When Al5P4Sb (space group R3m, No. 160) (biaxially strained by -0.5% in the (0001) plane) is calculated with PBEsol, the volume is 21.9 Å³ per atom. We ran HSE06 on K3HCl2 (space group P-3m1, No. 164) (uniaxial [11-20] strain of +1.5%, laterally clamped) and found that its calculated band gap is 4.61 eV. We ran MACE-MPA-0 (machine-learned potential) on YZrC2 (space group P4/mmm, No. 123) and found that its lowest optical phonon at the zone centre (negative if imaginary) is -65.44 cm⁻¹. We ran HSE06+BSE on Ag2InBiCl6 (space group R3, No. 146) and found that its binding energy of the lowest direct exciton is 0.717 eV, its energy of the lowest bright exciton is 3.047 eV and its refractive index at 589 nm with excitons is 2.332. We ran PBEsol on M'-type yttrium tantalate (biaxially strained by -1% in the (010) plane) and found that its volume is 12.0 Å³ per atom. As measured, unstrained YTaO4 (P2/c) has a volume of 12.25 Å³/atom (diffraction). When HfTeSe (space group C2/m, No. 12) is calculated with HSEsol, the calculated band gap is 0.29 eV. When Mg7ZnGe4 (space group P-43m) is calculated with r²SCAN (remark: without LO-TO splitting), the highest zone-center phonon frequency is 336 cm⁻¹. We ran r²SCAN on Ag2AuIn (space group P4/mmm) and found that its formation energy is -0.11 eV per atom. We ran MACE-MPA-0 (machine-learned potential) on InAl4SbAs4 (space group Imm2, No. 44) and found that its shear modulus (Hill average) is 28.15 GPa, its Young's modulus (Hill average) is 73.91 GPa, its Poisson's ratio (Hill average) is 0.313, its Vickers hardness (empirical estimate) is 4.251 GPa, its longitudinal speed of sound in a polycrystal is 4.982 km/s and its transverse speed of sound in a polycrystal is 2.600 km/s. When Ba3La3AlGa2Si3 (space group C2, No. 5) is calculated with PET-OMat-S (machine-learned potential), the volume is 30.5 Å³ per atom. We ran AM05 on Ca2InGaN2 (space group P4mm) (at 3 GPa) and found that its density of states within about 0.2 eV of the Fermi level is 0.138 states/eV per atom. We ran HSE06 on CsSiS3 (space group P-1, No. 2) (at the lattice parameters of CsSiSe3) and found that its calculated smallest direct gap is 3.619 eV. We ran SevenNet-l3i5+D3(BJ) (machine-learned potential) on TaNb2Sb3 (space group Imm2, No. 44) and found that its bulk modulus is 126 GPa. We ran HSE06 on chalcopyrite AgInSe2 (space group I-42d) (-4.5% uniaxial strain along [110], other dimensions held) and found that its mean distance to the nearest neighbour is 2.585 Å, its shortest distance from Se to its first shell of neighbours is 2.573 Å and its longest distance from Se to its first shell of neighbours is 2.627 Å. We ran PBEsol+D3 on antimony selenoiodide (space group P63mc, No. 186) and found that its hole mass (harmonic mean over directions) is 0.787 m_e. We ran r²SCAN on Zn3Ga2Se6 (space group R3) (+2% uniaxial strain along [0001]) and found that its energy relative to the unstrained cell is 2.877 meV/atom and its uniaxial stress, positive in tension is 1.915 GPa. When MgInAlTe4 (space group I-4) is calculated with PET-OMat-S (machine-learned potential), the formation energy is -0.55 eV per atom. When CaY4 (space group I4/m, No. 87) is calculated with PET-OMAD-S (machine-learned potential), the bulk modulus is 32 GPa. We ran HISS on SrCa2F6 (space group P-31m, No. 162) and found that its volume is 17.0 Å³ per atom. When CaMgZn2Al2 (space group P-3m1) (on the lattice of BaMgZn2Al2) is calculated with HSE06, the density of states within about 0.2 eV of the Fermi level is 0.371 states/eV per atom. When HgAl2 (space group Fm-3m, No. 225) is calculated with SOGGA, the formation energy is 0.11 eV per atom. When LaNiO4 (space group P-1, No. 2) (uniaxial [001] strain of +2%, laterally clamped) is calculated with HSE06, the largest spin moment on one atom is 0.906 μB, the energy relative to the unstrained cell is 3.336 meV/atom and the uniaxial stress, positive in tension is 4.147 GPa. When CuTlTe2 (space group I-42d, No. 122) is calculated with PBEsol, the elastic constant C33 is 59.96 GPa, the elastic constant C44 is 23.33 GPa, the Poisson's ratio (Hill average) is 0.334, the longitudinal speed of sound in a polycrystal is 3.107 km/s, the transverse speed of sound in a polycrystal is 1.550 km/s and the elastic Debye temperature is 165.5 K. When HfSn2SiO8 (space group I-4m2, No. 119) is calculated with r²SCAN, the lowest optical phonon at the zone centre (negative if imaginary) is 89.24 cm⁻¹, the mean lattice thermal conductivity at 300 K is 2.354 W/(m K), the lattice thermal conductivity across the c axis at 300 K is 2.448 W/(m K), the lattice thermal conductivity along the c axis at 300 K is 2.166 W/(m K) and the mean lattice thermal conductivity at 300 K with a single isotope of each element is 2.358 W/(m K). We ran MACE-MPA-0 (machine-learned potential) on Cu3Zn (space group Pmm2, No. 25) and found that its formation energy is -0.05 eV per atom. Experiment gives Cu3Zn (phase not stated) a formation enthalpy of -30.1 kJ/mol (298 K). When Be2SSe (space group P-4m2) is calculated with LDA, the volume is 15.1 Å³ per atom. When WZrC2 (space group R-3m, No. 166) is calculated with HSE06, the volume is 11.3 Å³ per atom. We ran vdW-DF-cx on LuInGa2N4 (space group I-4) and found that its volume is 13.6 Å³ per atom. When MgCd2S2Se (space group P1) is calculated with HSE06, the volume is 20.3 Å³ per atom. We ran r2SCAN+rVV10 on CaTlSeCl (space group R3m, No. 160) (at the lattice parameters of CaTlSeBr) and found that its lowest optical phonon at the zone centre (negative if imaginary) is 55.44 cm⁻¹. When Zn3SnO (space group Pm-3m, No. 221) is calculated with LDA, the lowest optical phonon at the zone centre (negative if imaginary) is -140.1 cm⁻¹. We ran PBEsol on SrCaCdS3 (space group C2/c) and found that its volume is 22.9 Å³ per atom.